Calculated properties

crystal & space group & case & measured & method & mean atomic volume [A^3/atom] \\
\hline
Hf$_{4}$Ti$_{3}$N$_{7}$ & C2/m, monoclinic & -2% axial strain in the [010] direction & - & DFT-PBEsol & 10.5 \\
alpha-trisilicon tetranitride & - & +1% isotropic strain within the (11-20) plane & unstrained Si3N4 (P31c): volume = 10.49 Å³/atom (diffraction) & GFN1-xTB (tight binding) & 11.6 \\
D022 vanadium trialuminide & I4/mmm, tetragonal & - & - & PET-OMat-S (machine-learned potential) & 14.7 \\
orthorhombic perovskite yttrium orthoscandate & - & +4.5% isotropic strain within the (001) plane & - & MACE-MPA-0 (machine-learned potential) & 13.2 \\
MgZnTe$_{2}$ & P3m1, trigonal & +2.4% isotropic strain within the (0001) plane & - & DFT (LDA) & 31.2 \\
SnGeSi$_{2}$O$_{8}$ & Immm, orthorhombic & +2% axial strain in the [100] direction & - & CHGNet 0.3.0 (machine-learned potential) & 9.6 \\
cubic lanthanum aluminium oxide & Pm-3m, cubic & +0.75% isotropic strain within the (001) plane & unstrained LaAlO3 (Pm-3m): volume = 11.08 Å³/atom (diffraction) & DFT (LDA) & 10.6 \\
Mg$_{3}$Y$_{2}$Bi$_{4}$ & P-43m, cubic & - & - & MACE-MPA-0 (machine-learned potential) & 37.8 \\
Hf2TiO6 & Immm & - & - & DFT-PBE & 10.3 \\
Nb2CN & Pm & -1% biaxial strain in the (100) plane & - & CHGNet 0.3.0 (machine-learned potential) & 11.2 \\
TaSbO5 & I4mm & - & - & DFT-PBE & 18.8 \\
Zn$_{5}$S$_{4}$Se & I-4m2, tetragonal & +2.4% isotropic strain within the (001) plane & - & optB88-vdW & 21.4 \\